Benchmark for C18H10F2N2O4 (P-1)

Volume
- calculated, r2SCAN+D3(BJ): 9.877 Å³/atom
- calculated, LDA: 9.356 Å³/atom
- calculated, r2SCAN+rVV10: 9.771 Å³/atom
- calculated, vdW-DF3-opt1: 9.67 Å³/atom
- calculated, HSE06+D3(BJ): 10.08 Å³/atom
- calculated, rVV10: 10 Å³/atom
- experiment: 10.92 Å³/atom (293 K, diffraction)